| crystal | space group | system | functional | computed energy gap [eV] | expt. |
|---|---|---|---|---|---|
| trigonal YScCu2Ga2 | P-3m1 | (11-20) surface, 6.4 Å film | r2SCAN | 0.00 | - |
| monoclinic Na3Li2RuO4 | C2 | - | r2SCAN | 1.52 | - |
| Sc4Co2Au | R-3m | (0001) surface, 14.2 Å film | LDA | 0.00 | - |
| pyrite-type SnN2 | - | (0 0 1) surface, 12.7 Å film | HSE12s | 1.25 | - |
| hexagonal Bi3Se3O | P63/m | - | HSE06 | 0.00 | - |
| tetragonal Pt3Ag5 | P4/mmm | (1 1 0) surface, 9.9 Å film | HSE06 | 0.00 | - |
| Ti2NbWCo2 | I4/mmm | - | optB88-vdW | 0.00 | - |
| ZrTaSi2C4 | P1 | - | HSE06 | 0.00 | - |
| ScZnIn2 | - | (001)-oriented film, about 7 Å thick ({0001} on the underlying hexagonal axes), with Ga for the outermost In | HISS+SOC | 0.00 | - |
| hexagonal CsSnBi | P63mc | (11-20) surface, 9.2 Å film | optB86b-vdW | 0.39 | - |
| Sr2SnO4 | Cmce | (110) surface, 7.8 Å film | WC | 2.36 | bulk Sr2SnO4 (Cmce): optical gap 4.6 eV (roughly, at an unstated temperature, by optical absorption) |
| BaTiF6 | R-3m | (11-20) surface, 14.8 Å film | HISS+SOC | 7.83 | - |